Ag$_2$GaAl$_2$ intermetallic (P$\bar{3}$m1)
functional: r2SCAN meta-GGA
colour CIELAB (L*): 95
colour CIELAB (a*): -1
colour CIELAB (b*): 1
colour CIELAB (C*): 1

Li4MoO5 (P-1)
functional: r2SCAN meta-GGA
field gradient Vzz (Mo): 11.2 ×10²¹ V/m²
field gradient's asymmetry (Mo): 0.65
quadrupole coupling size (Mo): 5.93 MHz
highest NQR line (Mo): 1.66 MHz

Y$_6$PTe$_3$S$_2$ (C2/m)
functional: r2SCAN+rVV10
mean Bader charge (Y): 1.69 e
mean Bader charge (P): -2.27 e
mean Bader charge (Te): -1.43 e
mean Bader charge (S): -1.78 e

rubidium americium oxide Rb$_2$AmO$_4$ (I4/mmm)
functional: r2SCAN meta-GGA
hole mass (in the ab plane): 3.1 m_e

Nb$_6$VCu intermetallic (I4/mmm)
functional: r2SCAN meta-GGA
mean Bader charge (Nb): 0.12 e
mean Bader charge (V): 0.17 e
mean Bader charge (Cu): -0.87 e

Zr3Mn2Cu (P4/mmm)
functional: r2SCAN meta-GGA
quadrupole coupling size (Cu): 5.67 MHz
highest NQR line (Cu): 2.83 MHz

La2NiSnO6 (R-3)
functional: r2SCAN+U
mean electron effective mass: 2.50 electron masses

KAgSbSe$_3$ (P2$_1$/m)
functional: r2SCAN+rVV10
interband ε2 (3 eV): 7.8
interband ε2 (5 eV): 7.8

K$_3$BS$_3$O$_{12}$ (Ibca)
functional: r2SCAN shifted to the HSE06 gap
refractive index at long wavelengths: 1.52
electronic permittivity: 2.30
refractive index at 589 nm: 1.53
birefringence at long wavelengths: 0.012
birefringence at 589 nm: 0.013
Abbe number: 87

Rh$_2$IrAl$_3$ intermetallic (P4/mmm)
functional: r2SCAN meta-GGA
states at the Fermi level: 0.21 per eV per atom

SrCu$_2$Ag intermetallic (R3m)
functional: r2SCAN meta-GGA
resistivity times mean free path along worst axis: 37.8 ×10⁻¹⁶ Ω m²

ordered Sr$_{0.5}$Ca$_{0.5}$SnO$_3$ (Pmn2$_1$)
functional: r2SCAN meta-GGA
mean Bader charge (Sr): 1.62 e
mean Bader charge (Ca): 1.62 e
mean Bader charge (Sn): 2.57 e
mean Bader charge (O): -1.40 e

rubidium vanadium sulfide Rb$_2$VS$_3$ (C2/m)
functional: r2SCAN with spin–orbit coupling
valence spin splitting: 0.00 meV
valence spin splitting coefficient α: 0.00 eV Å
conduction spin splitting: 0.00 meV
conduction spin splitting coefficient α: 0.00 eV Å

calcium palladium platinum antimonide Ca$_2$PdPt$_3$Sb$_4$ (P$\bar{4}$m2)
functional: r2SCAN meta-GGA
plasma frequency: 4.05 eV
rms Fermi velocity: 5.90 ×10⁵ m/s
resistivity times mean free path: 19.3 ×10⁻¹⁶ Ω m²
lowest plasma frequency: 3.55 eV
highest plasma frequency: 4.28 eV
resistivity times mean free path along best axis: 17.1 ×10⁻¹⁶ Ω m²

Ba$_6$BiP$_2$Br$_3$ (C2/m)
functional: r2SCAN+rVV10
field gradient Vzz (Bi): 12.9 ×10²¹ V/m²
field gradient's asymmetry (Bi): 0.35
quadrupole coupling size (Bi): 132 MHz
highest NQR line (Bi): 21.7 MHz
field gradient Vzz (P): 1.26 ×10²¹ V/m²
field gradient's asymmetry (P): 0.36

BaAuSbSe3 (P21/m)
functional: r2SCAN+rVV10
elastic constant (C46): -1.2 GPa

yttrium nickel antimonide Y$_2$NiSb (Pnma), Mössbauer signal from 121Sb nuclei
functional: r2SCAN meta-GGA
isomer shift against InSb (Sb): 1.86 mm/s
quadrupole coupling (Sb): -2.66 mm/s
field gradient Vzz (Sb): 6.07 ×10²¹ V/m²
field gradient's asymmetry (Sb): 0.50

Ag$_4$In intermetallic (Fdd2)
functional: r2SCAN meta-GGA
interband ε2 (0.5 eV): 75
interband ε2 (0.75 eV): 55
interband ε2 (1 eV): 53
interband ε2 (1.25 eV): 29
interband ε2 (1.5 eV): 19
interband ε2 (2 eV): 17

ytterbium iron germanide YbFe$_2$Ge$_2$ (I4/mmm)
functional: r2SCAN meta-GGA
wavelength (dip in reflectance): 440 nm
reflectance (dip in reflectance): 37 %

BaCuIn4 (Pmma)
functional: r2SCAN meta-GGA
width of hyperbolic range: 0.00 eV
mean interband ε2 from 800 to 2500 nm: 46

BaMgCu$_2$ intermetallic (P6$_3$/mmc)
functional: r2SCAN meta-GGA
permittivity at 633 nm (ε1): -9.2
permittivity at 633 nm (ε2): 8.8

Y$_5$AsSe$_4$ (Immm)
functional: r2SCAN meta-GGA
states at the Fermi level per eV per atom of its element (Y 4d): 0.77
states at the Fermi level per eV per atom of its element (As 4s): 0.006
states at the Fermi level per eV per atom of its element (As 4p): 0.095
states at the Fermi level per eV per atom of its element (Se 4p): 0.075

silver titanium selenide Ag$_3$TiSe$_4$ (P$\bar{4}$3m)
functional: r2SCAN+rVV10
field gradient Vzz (Ag): -4.54 ×10²¹ V/m²
field gradient's asymmetry (Ag): 0.00
field gradient Vzz (Ti): 0.00 ×10²¹ V/m²
field gradient Vzz (Se): -14.7 ×10²¹ V/m²
field gradient's asymmetry (Se): 0.00

Ca2Rh5GaGe2 (P4/mbm)
functional: r2SCAN meta-GGA
volume: 16 Å³ per atom

LiRhAl$_2$ intermetallic (Fm$\bar{3}$m)
functional: r2SCAN meta-GGA
volume: 13 Å³ per atom
experiment: volume = 13.35 Å³/atom (diffraction)

lanthanum tantalum silicide La$_2$Ta$_3$Si$_4$ (P2$_1$/c)
functional: r2SCAN meta-GGA
field gradient Vzz (La): 14.4 ×10²¹ V/m²
field gradient's asymmetry (La): 0.48
quadrupole coupling size (La): 71.5 MHz
highest NQR line (La): 15.0 MHz

BaSrMgZn (F-43m)
functional: r2SCAN meta-GGA
interband ε2 (3 eV): 5.6
interband ε2 (5 eV): 2.2

gold indium zirconium telluride AuInZrTe$_3$ (Cmcm)
functional: r2SCAN+rVV10
sunlight absorbed by an opaque piece: 52 %
daylight through a 10 nm film: 23 %
width of hyperbolic range: 0.00 eV
mean interband ε2 from 800 to 2500 nm: 14

magnesium platinum oxide Mg$_2$Pt$_3$O$_8$ (C2/m)
functional: r2SCAN meta-GGA
cohesive energy with spin-orbit coupling: 4.56 eV/atom

C$_2$H$_8$NO$_6$P (P2$_1$/c)
functional: r2SCAN+rVV10 shifted to the HSE06 gap
refractive index at long wavelengths: 1.52
electronic permittivity: 2.33
refractive index at 589 nm: 1.54
birefringence at long wavelengths: 0.067
birefringence at 589 nm: 0.070
Abbe number: 77

ilmenite CoTiO$_3$
functional: r2SCAN+U shifted to the HSE06 gap
refractive index at long wavelengths: 2.28
electronic permittivity: 5.18
refractive index at 589 nm: 2.37
birefringence at long wavelengths: 0.133
birefringence at 589 nm: 0.149
Abbe number: 18
experiment: electronic permittivity = 4.08 (ilmenite, single crystal, along c, 300 K, far-infrared reflectivity fit)

Mg3Ag2Zn (P4/mmm)
functional: r2SCAN meta-GGA
states at the Fermi level per eV per atom of its element (Ag 4d): 0.026
states at the Fermi level per eV per atom of its element (Zn 3d): 0.004